Calculated properties

| Formula | Symmetry | Case | Theory | Remark | Computed band gap [eV] | lab value |
|---|---|---|---|---|---|---|
| RbCaSb | P4/nmm | (100) surface, 10.7 Å film | LDA | - | 1.13 | - |
| Cu7GaAl4 | P-1 | - | HSE06 | - | 0.00 | - |
| ScGa | Cmcm | (100) surface, 7.9 Å film | HISS | - | 0.00 | - |
| strontium hafnium lead oxide (Sr2HfPbO6) | P2_1/c | (010) face, film thickness 11.8 Å | TPSS | - | 2.09 | - |
| CaNiCN | - | (100) film, about 9 Å thick (on the ordered crystal's own axes), with Sr for the outermost Ca | rev-vdW-DF2 | - | 0.00 | - |
| Sc2RuCo | Fm-3m | - | HSE06 | - | 0.00 | - |
| Ba-Pd-Zn compound Ba3Pd4Zn4 | I-43m | (100) face, film thickness 7.9 Å | optB88-vdW | - | 0.00 | - |
| HgZn3S4 | P3m1 | (11-20) surface, 7.7 Å film | HSE06 | - | 2.88 | - |
| barium lead hafnium oxide (BaPbHf2O6) | Fm-3m | - | evGW@r²SCAN | - | 3.91 | - |
| scandium indium gallium nitride (ScIn3GaN5) | Imm2 | (100) face, film thickness 5.2 Å | r²SCAN | doubtful: the gap is so narrow that the bands may be crossed or inverted | 0.06 | - |
| gallium aluminum arsenide (GaAl2As3) | P6_3mc | (10-10) face, film thickness 6.9 Å | LDA | - | 1.29 | - |
| AgBiOSe | P4/nmm | - | HSEsol+SOC | - | 0.73 | band gap = 0.96 eV (powder, optical characterization) |
| Hg3AsPCl2 | P1 | - | HSE06+D3 | - | 1.67 | - |
| ordered Cd0.8Zn0.2Se(11-20) | R3m | film thickness 6.3 Å | HSE06 | - | 2.40 | - |
| potassium calcium bismuth oxide (KCa2BiO5) | Immm | - | DD-RSH-CAM | - | 4.66 | - |
| Ba-Mg-In-Ga compound BaMgIn3Ga | P3m1 | - | HSE06 | - | 0.00 | - |
| Ti5In2Sb | I4/mmm | (100) surface, 6.2 Å film | HSE06 | - | 0.00 | - |
| beta-B2O3 | Cmc21 | (010) surface, 9.2 Å film | HISS | - | 9.47 | bulk B2O3 (phase not stated): band gap = 9.0 eV |
| cadmium zinc oxide (CdZn2O3) | Cc | - | HISS | - | 2.58 | - |
| Sr2Ni3 | P-3m1 | (10-10) surface, 7.0 Å film | HSE06 | - | 0.00 | - |
| Y-Sc-Pd compound YSc2Pd3 | P4/mmm | (101) face, film thickness 9.4 Å | vdW-DF3-opt2 | - | 0.00 | - |
| calcium lanthanum silver telluride (CaLaAgTe3) | P2_1/m | (001) face, film thickness 9.5 Å | HSE06 | - | 1.52 | - |
| Mg8Au3Bi2 | Cmmm | (010) surface, 7.3 Å film | HSE06 | - | 0.00 | - |
| PbPo | Fm-3m | (110) surface, 9.3 Å film | HSE06 | - | 0.98 | - |
| strontium molybdenum tungsten oxide (Sr2MoWO6) | C2/m | - | PBEsol+DMFT | - | 0.00 | - |
| Ta-Mo compound Ta3Mo8 | C2/m | (110) face, film thickness 8.3 Å | HSE06 | - | 0.00 | - |
| hexagonal Laves phase LuRe2(10-10) | - | film thickness 9.2 Å | HSEsol | - | 0.00 | - |
| Ca-Pt-Au compound Ca4PtAu | P4/mmm | (101) face, film thickness 4.0 Å | vdW-DF-C09 | - | 0.00 | - |
| mercury phosphide (HgP2) | Pna2_1 | (100) face, film thickness 9.8 Å | HSE06 | - | 1.81 | - |
| Ba-Sr-Ag-Bi compound BaSrAgBi | F-43m | (110) face, film thickness 8.6 Å | HSEsol | - | 0.17 | - |
| KCO2H | Cmcm | - | HISS | - | 6.98 | - |
| Li3SbO4(010) | P2/c | film thickness 12.2 Å | HSE06 | - | 3.60 | - |